Calculated properties

As measured, unstrained WS2 (P63/mmc) has a volume of 17.68 Å³/atom (diffraction).
Task: estimate the vdW-DF3-opt1 result for tungstenite (tungsten disulfide) (space group P6₃/mmc) ((0001) in-plane biaxial strain of -2%).
Answer: volume 17.3 Å³ per atom

Q: What does DFT (r2SCAN) give for PtGe (space group Imm2) (on the lattice of SnGe)?
A: The density of states within about 0.4 eV of the Fermi level is 0.509 states/eV per atom and the highest zone-centre vibration of the computed cell is 225.6 cm⁻¹.

Q: What does DFT (PBEsol) give for AlGa₂P₂Sb (space group Cm) ((100) in-plane biaxial strain of -2%)?
A: The volume is 22.1 Å³ per atom.

Task: estimate the DFT (PBEsol) result for Ru₂NiCu (space group R3̄m).
Answer: density of states within about 0.2 eV of the Fermi level 1.242 states/eV per atom, mean Fermi velocity 3.236 10⁵ m/s, shear modulus (Hill average) 113.6 GPa, Young's modulus (Hill average) 298.0 GPa, elastic constant C11 453.9 GPa and elastic constant C12 218.6 GPa

Experimentally, Ni3Si (Pm-3m) has a formation enthalpy of -149.1 kJ/mol (298 K).
Q: What does hybrid DFT (HSE06) give for L12 trinickel silicide?
A: The formation energy is -0.40 eV per atom.

Task: estimate the BEEF-vdW result for HfMoGe2 (space group R-3m).
Answer: formation energy -0.02 eV per atom

Q: What does CHGNet 0.3.0 (machine-learned potential) give for Rb3WO3F3 (space group R3)?
A: The bulk modulus is 24 GPa.

Task: estimate the r2SCAN+D3(BJ) result for SnSiSSe₃ (space group Cm).
Answer: calculated band gap 0.68 eV

Task: estimate the PET-OMat-S (machine-learned potential) result for Zr₄PdPt (space group P4/mmm).
Answer: volume 20.1 Å³ per atom

Q: What does PET-OMat-S (machine-learned potential) give for MgBe₂Se₃ (space group Cc)?
A: The volume is 20.2 Å³ per atom.

Experiment gives unstrained AuIn2 (Fm-3m) a volume of 22.91 Å³/atom (diffraction).
Task: estimate the DFT (PBEsol) result for blue gold (AuIn₂) (-0.8% [111] uniaxial strain).
Answer: volume 23.3 Å³ per atom

Task: estimate the DFT (r2SCAN) result for PtPd₆Ag (space group Fm3̄m).
Answer: phonon-limited resistivity at 300 K 11.4 μΩ cm

Q: What does evGW@r2SCAN give for InGaS₂Se (space group Cmc2₁) (-0.75% [010] uniaxial strain)?
A: The calculated smallest direct gap is 2.929 eV.

Q: What does DFT (PBEsol) give for InGa₂AlSb₄ (space group Cm)?
A: The volume is 30.1 Å³ per atom.

Q: What does PET-OMat-S (machine-learned potential) give for AgAuSn₈ (space group C222) (+2% (100) biaxial strain, out-of-plane dimension fixed) (remark: without LO-TO splitting)?
A: The highest zone-center phonon is 119 cm⁻¹.

Task: estimate the DFT (r2SCAN) result for Rb₂Ca₂SbBi (space group P4mm) (+3% [100] uniaxial strain).
Answer: static dielectric constant 11.5

When unstrained SiS2 (I-42d) is measured, the volume is 21.34 Å³/atom (diffraction).
Q: What does PET-OMat-S (machine-learned potential) give for HP3-silicon disulfide ((001) in-plane biaxial strain of -1.6%)?
A: The volume is 22.9 Å³ per atom.

Task: estimate the DFT (PBEsol) result for WNb2Rh3 (space group P4/mmm) (remark: without LO-TO splitting).
Answer: highest zone-center phonon 223 cm⁻¹

Task: estimate the optB88-vdW result for Ti₂Fe (space group Cmcm).
Answer: density of states within about 0.2 eV of the Fermi level 0.783 states/eV per atom

Q: What does DFT (PBEsol) give for TaNi3Al2 (space group P4/mmm)?
A: The volume is 12.4 Å³ per atom.

Task: estimate the vdW-DF2 result for CaAuAgSiGe (space group C222₁).
Answer: volume 22.3 Å³ per atom

Q: What does r2SCAN+SOC give for Fr₂CsRbPt₂H₄ (space group Amm2) (remark: doubtful)?
A: The hole mass (harmonic mean over directions) is 2.690 m_e.

Task: estimate the rVV10 result for Ti₂TaS₅Se (space group P3m1) (at 6 GPa).
Answer: density of states within about 0.2 eV of the Fermi level 0.349 states/eV per atom

Q: What does WC give for NbV₃C₄ (space group Pm3̄m)?
A: The density of states within about 0.2 eV of the Fermi level is 0.541 states/eV per atom.

Q: What does DFT (PBEsol) give for TiRuCu4 (space group F-43m)?
A: The Drude plasma energy (mean over directions) is 2.512 eV, the resistivity times mean free path, ρλ (mean over directions) is 15.30 10⁻¹⁶ Ω m², the Poisson's ratio (Hill average) is 0.372, the longitudinal speed of sound in a polycrystal is 5.432 km/s, the transverse speed of sound in a polycrystal is 2.454 km/s and the elastic Debye temperature is 356.9 K.

Task: estimate the WC result for Ru₄PtAl₅ (space group P4/mmm) (with the lattice vectors of Co₄PtAl₅).
Answer: density of states within about 0.2 eV of the Fermi level 0.501 states/eV per atom

Q: What does BLYP+D3 give for fluorine (space group R3̄m) (at 4.5 GPa) (remark: without LO-TO splitting)?
A: The highest zone-center phonon is 905 cm⁻¹.

Task: estimate the DFT (PBEsol) result for TaNbMo₈ (space group P1̄).
Answer: density of states within about 0.4 eV of the Fermi level 0.520 states/eV per atom, shear modulus (Hill average) 120.3 GPa, Young's modulus (Hill average) 313.3 GPa, highest zone-centre vibration of the computed cell 267.3 cm⁻¹, energy of mixing from TaMo4 and NbMo4 in the I4/m structure 0.069 meV/atom and Poisson's ratio (Hill average) 0.302

Experimentally, GaAs0.5Sb0.5 (alloy, F-43m) has a band gap of 0.81 eV.
Q: What does r2SCANh give for Ga₂AsSb (space group Cm)?
A: The calculated smallest direct gap is 0.819 eV.

Task: estimate the DFT (r2SCAN) result for silica (space group C2) ((010) in-plane biaxial strain of -0.8%).
Answer: lowest optical phonon at the zone centre (negative if imaginary) 37.61 cm⁻¹

Task: estimate the PET-OMAD-S (machine-learned potential) result for Sr₂PtZn (space group R3m).
Answer: elastic constant C44 12.49 GPa, Poisson's ratio (Hill average) 0.278, longitudinal speed of sound in a polycrystal 3.084 km/s, transverse speed of sound in a polycrystal 1.710 km/s and elastic Debye temperature 178.7 K

Q: What does DFT (PBEsol) give for Fr₂RbBiF₆ (space group Fm3̄m)?
A: The volume is 23.7 Å³ per atom.